## SiC (P-6m2)
LDA results
DOS within ~0.2 eV of E_F: 0.081 states/eV per atom

## Co3NiGe2Si2 (Pm)
PBE results
DOS within ~0.2 eV of E_F: 0.372 states/eV per atom

## K2Si2O5 (I41/a)
PBE0@PBE results
calculated band gap E_g: 6.97 eV

## ordered MgS0.5Se0.5 (P-4m2), -0.5% uniaxial strain along [110]
PBEsol results
calculated band gap E_g: 2.70 eV

## Ba2TiWO6 (P4/mmm)
LAK results
DOS within ~0.2 eV of E_F: 0.281 states/eV per atom

## Li2NiCo3O8 (R3m), at 6 GPa
MACE-MPA-0 (machine-learned potential) results
atomic volume: 9.2 Å3/atom

## TiWCN (R3m)
TPSS results
DOS within ~0.2 eV of E_F: 0.335 states/eV per atom
mean magnitude of the group velocity on the Fermi surface: 6.232 10⁵ m/s

## GdPtBi (P42/mmc)
PBEsol results
E_f: -0.70 eV atom⁻¹

## Si3CGe2 (I-4m2)
optB88-vdW results
remark: doubtful
DOS within ~0.2 eV of E_F: 0.064 states/eV per atom

## rock-salt TaC (Fm-3m)
r²SCAN results
atomic volume: 11.1 Å3/atom
experiment: volume 11.04 Å³/atom (diffraction)

## Zr6CN5 (P2/m)
r²SCAN results
unit-cell edge length a: 5.653 Å
cell length b: 3.260 Å
length of lattice vector c: 7.972 Å
D_calc: 7.114 g/cm^3
mean nearest-neighbour distance: 2.290 Å
lattice angle β of the conventional cell: 90.02 degrees

## 4H-Ag (P63/mmc), started as P63/mmc
EAM (force field) results
Debye temperature from elastic constants: 219.7 K
experiment: Ag (fcc, Fm-3m): Debye temperature 215 K

## HfGe2TiO8 (C2/m), -1% biaxial strain in the (010) plane
r²SCAN results
unit-cell edge length a: 9.062 Å
cell length b: 5.986 Å
length of lattice vector c: 4.541 Å
D_calc: 6.737 g/cm^3
mean nearest-neighbour distance: 1.912 Å
smallest first-neighbour distance of titanium: 1.931 Å

## berlinite (AlPO4) (P3121), at 15 GPa
r²SCAN results
hole effective mass (harmonic mean over directions): 3.140 m_e

## KSrCO3F (P-6m2)
PBE+D3(BJ)-ATM results
lowest optical-branch frequency at the BZ center (negative for an imaginary mode): 69.83 cm-1
⟨ε_∞⟩: 2.330
orientationally averaged refractive index in the long-wavelength limit: 1.526
optical anisotropy Δn (n_e − n_o): -0.119
experiment: size of the birefringence 0.1049 (at 1064 nm, refractive indices measured at five wavelengths)

## GdFe2Ge2 (I4/mmm)
PBEsol results
remark: doubtful: the run may have ended in a false, metastable or unconverged electronic or spin state
net spin moment: 1.29 μB per atom